{"formula": "delafossite CuInO2", "sg": "R-3m", "xc": "HSE06", "cell volume per atom [Å³/atom]": 13.7, "experiment": "volume 13.60 Å³/atom (diffraction)"}
{"formula": "YLaSe₂F₂", "sg": "R3̄m", "xc": "r2SCAN+rVV10", "cell volume per atom [Å³/atom]": 23.1}
{"formula": "Sc₂Hf₂ZrGe₃ (scandium hafnium zirconium germanide)", "sg": "Cmcm", "xc": "r²SCAN", "cell volume per atom [Å³/atom]": 19.2}
{"formula": "PdSeBr", "sg": "P4₂/mmc", "xc": "r²SCAN", "cell volume per atom [Å³/atom]": 24.5}
{"formula": "MgHgTe₂ (magnesium mercury telluride)", "sg": "R3m", "xc": "r2SCANh", "cell volume per atom [Å³/atom]": 34.4}
{"formula": "WMoO₆ (tungsten molybdenum oxide)", "sg": "P4̄3m", "xc": "HSE06", "cell volume per atom [Å³/atom]": 13.9}
{"formula": "Ba₂HfS₅ (barium hafnium sulfide)", "sg": "P2", "xc": "r2SCAN+rVV10", "cell volume per atom [Å³/atom]": 26.9}
{"formula": "Ti-Re-Be compound Ti₂ReBe", "sg": "Pmma", "xc": "GGA-PBEsol", "cell volume per atom [Å³/atom]": 13.8}
{"formula": "ZrBi3", "sg": "I4/mcm", "xc": "r2SCAN+D4", "cell volume per atom [Å³/atom]": 28.9}
{"formula": "CoNi₂Si₆ (cobalt nickel silicide)", "sg": "Immm", "xc": "r²SCAN", "cell volume per atom [Å³/atom]": 12.7}
{"formula": "CaSc₂Se₄ (calcium scandium selenide)", "sg": "R3̄m", "xc": "HSE06+D3", "cell volume per atom [Å³/atom]": 23.4}
{"formula": "Rb2BeSiTe2Se2", "sg": "C2/c", "xc": "r2SCAN+rVV10", "cell volume per atom [Å³/atom]": 32.2}
{"formula": "Sc₃SbTe₃", "sg": "P2/m", "xc": "r2SCAN+rVV10", "cell volume per atom [Å³/atom]": 28.8}
{"formula": "Al₄IrRh₅CsTe₂", "sg": "Pmmm", "xc": "r²SCAN", "cell volume per atom [Å³/atom]": 19.0}
{"formula": "Th5Be4Ga2Si5", "sg": "P-6m2", "xc": "r²SCAN", "cell volume per atom [Å³/atom]": 19.9}
{"formula": "VMnFeSi (vanadium manganese iron silicide)", "sg": "F4̄3m", "xc": "r2SCANh", "cell volume per atom [Å³/atom]": 10.7}